Simulation summary

[r2SCAN and r2SCAN+rVV10] rubidium sulfide (Rb₂S₅) (space group P2₁2₁2₁): maximum polar-mode LO frequency ωLO = 505 1/cm
[DFT-r2SCAN] strontium rhodium niobium oxide (Sr₄RhNbO₈) (space group Cmmm): E_form = -2.79 eV/atom
[PBEsol with spin–orbit coupling] intermetallic LaMg₂AuSn (space group I4mm): Tc using a Morel–Anderson pseudopotential μ* of 0.10 = 0.00 K, Tc using a Morel–Anderson pseudopotential μ* of 0.16 = 0.00 K
[DFT-r2SCAN] Ca4DyO(BO3)3 (space group Cm): maximum polar-mode LO frequency ωLO = 1365 1/cm
[r2SCAN with spin–orbit coupling] MoO3 (space group Pc), holes: thermoelectric power (TEP) at 600 K with doping of 1e+18 per cubic centimetre = 837 uV/K, thermoelectric power (TEP) at 600 K with doping of 1e+19 per cubic centimetre = 639 uV/K, thermoelectric power (TEP) at 600 K with doping of 1e+20 per cubic centimetre = 442 uV/K, thermoelectric power (TEP) at 600 K with doping of 1e+21 per cubic centimetre = 256 uV/K
[DFT-r2SCAN] intermetallic HoPdSn (space group Pnma): electron–phonon mass-enhancement parameter λ = 0.45, relative contribution of the three lowest phonon branches to λ = 19 %, critical temperature for superconductivity with the 4f electrons treated as nonmagnetic = 0.39 K, anisotropic-gap critical temperature with the 4f electrons treated as non-magnetic = 0.43 K, McMillan superconducting critical temperature in the absence of 4f moments = 0.44 K, Allen-Dynes superconducting critical temperature in the absence of 4f moments = 0.45 K
[r2SCAN+rVV10 and r2SCAN] Ba₄Se₃S (space group Pmmm): ν of the strongest IR band = 119 1/cm, integrated intensity of the strongest infrared absorption band = 432 km/mol, IR intensity summed over all modes = 1884 km/mol, maximum polar-mode LO frequency ωLO = 217 1/cm
[DFT-HSE06] iron niobium fluoride (FeNbF₆) (space group P1̄): high-frequency dielectric constant ε∞ = 2.39, refractive index = 1.55, Δn = 0.037, electronic zero-frequency reflectivity R(0) = 0.046, αe = 8.63 Å³ per formula unit
[HSE06 with spin–orbit coupling] lithium lanthanum gold oxide (LiLa₄AuO₈) (space group Cmmm), hole transport (remark: The holes are so heavy that they may hop rather than move in bands, which the calculation assumes): thermoelectric power (TEP) at 300 K with doping of 1e+18 per cubic centimetre = 740 uV/K, thermoelectric power (TEP) at 300 K with doping of 1e+19 per cubic centimetre = 541 uV/K, thermoelectric power (TEP) at 300 K with doping of 1e+20 per cubic centimetre = 344 uV/K, thermoelectric power (TEP) at 300 K with doping of 1e+21 per cubic centimetre = 155 uV/K
[DFT-r2SCAN] lithium strontium phosphide (Li₄SrP₂) (space group R3̄m): ν of the strongest IR band = 276 1/cm, integrated intensity of the strongest infrared absorption band = 1343 km/mol, IR intensity summed over all modes = 3137 km/mol, maximum polar-mode LO frequency ωLO = 475 1/cm
[DFT-r2SCAN] Sb₅O₁₀P (space group P2₁2₁2₁) (remark: signs depend on the cell's orientation): piezoelectric strain coefficient d14 = -20.1 pC/N, piezoelectric strain coefficient d25 = 4.0 pC/N, piezoelectric strain coefficient d36 = -6.8 pC/N
[DFT-r2SCAN] δ′-NbN (space group P6₃/mmc): intraband plasma frequency Ωp = 3.1 eV, Fermi velocity vF (rms) = 0.48 ×10⁶ m/s, logarithmic average phonon frequency ω_log = 32 meV, coupling-weighted RMS phonon energy = 42 meV, Eliashberg function moment 2∫ω α²F(ω) dω = 310 meV², phonon energy ħω where cumulative λ(ω) reaches λ/2 = 30 meV; vs experiment: NbN (Fm-3m): plasma energy 7.17 eV (film, 295 K, Drude-Lorentz fit to published optical spectra)
[DFT-HSE06] BaPdF6 (space group R-3m): high-frequency dielectric constant ε∞ = 2.72, refractive index = 1.65, Δn = 0.078, electronic zero-frequency reflectivity R(0) = 0.060, αe = 10.1 Å³ per formula unit
[HSE06 with spin–orbit coupling] WO2(SeO3) (space group Cc), holes: maximum PF/τ at 300 K = 12 ×10¹⁰ W/(m K² s), maximum PF/τ at 600 K = 21 ×10¹⁰ W/(m K² s), maximum PF/τ at 900 K = 26 ×10¹⁰ W/(m K² s)
[DFT-r2SCAN] yttrium scandium nitride (YSc₅N₆) (space group C2/m): E_form = -2.10 eV/atom
[r2SCAN+rVV10 and r2SCAN] SrCl₂·6H₂O (space group P321): maximum e33 over all directions = 0.00 C/m2, maximum longitudinal piezoelectric coefficient d33* = 0.4 pC/N, largest shear piezoelectric strain coefficient = 1.7 pC/N, magnitude of dh = 0.0 pC/N, maximum longitudinal piezoelectric voltage coefficient = 8.3 mV m/N, maximum piezoelectric coupling k² for the thickness mode = 0.0 %
[r2SCAN+rVV10] mercury cadmium selenide (HgCd₄Se₅) (space group R3m): isochoric specific heat capacity (298 K) = 0.230 J/(g K)
[r2SCAN with spin–orbit coupling] BaSrZrSnO6 (space group F-43m), holes: thermoelectric power (TEP) at 300 K with doping of 1e+18 per cubic centimetre = 733 uV/K, thermoelectric power (TEP) at 300 K with doping of 1e+19 per cubic centimetre = 535 uV/K, thermoelectric power (TEP) at 300 K with doping of 1e+20 per cubic centimetre = 339 uV/K, thermoelectric power (TEP) at 300 K with doping of 1e+21 per cubic centimetre = 155 uV/K
[r2SCAN+U] Mn2Al4Si5O18 (space group Cccm): u_rms(Mn) along a at 298 K = 0.076 Å, rms vibrational amplitude of Mn in the b direction at 298 K = 0.073 Å, Mn c-axis RMS displacement at 298 K = 0.102 Å, u_rms(Al) along a at 298 K = 0.071 Å, rms vibrational amplitude of Al in the b direction at 298 K = 0.073 Å, Al c-axis RMS displacement at 298 K = 0.073 Å
[r2SCAN with spin–orbit coupling] intermetallic Li₃SmBi₂ (space group P3̄m1), n-type carriers (remark: The undoped crystal's own electrons and holes change the coefficient by 10 μV/K or more up to 10²¹ per cm³ at 300 K, up to 10²¹ at 600 K and up to 10²¹ at 900 K, and the second set's often at heavier doping and lower temperature too. Those values hang on the overlap, and on giving electrons and holes the same relaxation time. r2SCAN can close a real gap. In the DFT code and without spin-orbit coupling, HSE06 gives these bands no gap): thermoelectric power (TEP) at 300 K with doping of 1e+18 per cubic centimetre = -14 uV/K, thermoelectric power (TEP) at 300 K with doping of 1e+19 per cubic centimetre = -14 uV/K, thermoelectric power (TEP) at 300 K with doping of 1e+20 per cubic centimetre = -18 uV/K, thermoelectric power (TEP) at 300 K with doping of 1e+21 per cubic centimetre = -35 uV/K
[HSE06 with spin–orbit coupling] intermetallic Sr₂Sn (space group Pnma), n-type carriers: thermoelectric power (TEP) at 900 K with doping of 1e+18 per cubic centimetre = -288 uV/K, thermoelectric power (TEP) at 900 K with doping of 1e+19 per cubic centimetre = -371 uV/K, thermoelectric power (TEP) at 900 K with doping of 1e+20 per cubic centimetre = -222 uV/K, thermoelectric power (TEP) at 900 K with doping of 1e+21 per cubic centimetre = -102 uV/K
[DFT-r2SCAN] tantalum nickel phosphide (Ta₅Ni₄P₄) (space group I4/m): maximum phonon frequency = 448 1/cm, average phonon frequency ⟨ω⟩ = 230 1/cm, θD (from mean phonon frequency) = 441 K, largest gap in the vibrational density of states (VDOS) = 114 1/cm, zero-point energy (ZPE) = 42.7 meV/atom, isochoric specific heat capacity (298 K) = 0.228 J/(g K)
[DFT-r2SCAN] strontium tungsten nitride (SrWN₃) (space group P1): maximum phonon frequency = 1014 1/cm, ωLO,max at Γ = 982 1/cm, average phonon frequency ⟨ω⟩ = 380 1/cm, θD (from mean phonon frequency) = 729 K, largest gap in the vibrational density of states (VDOS) = 53 1/cm, zero-point energy (ZPE) = 70.7 meV/atom
[r2SCAN with spin–orbit coupling] magnesium zinc sulfide (Mg₃ZnS₄) (space group P4̄3m), n-type carriers: maximum PF/τ at 300 K = 2.1 ×10¹⁰ W/(m K² s), maximum PF/τ at 600 K = 7.1 ×10¹⁰ W/(m K² s), maximum PF/τ at 900 K = 20 ×10¹⁰ W/(m K² s)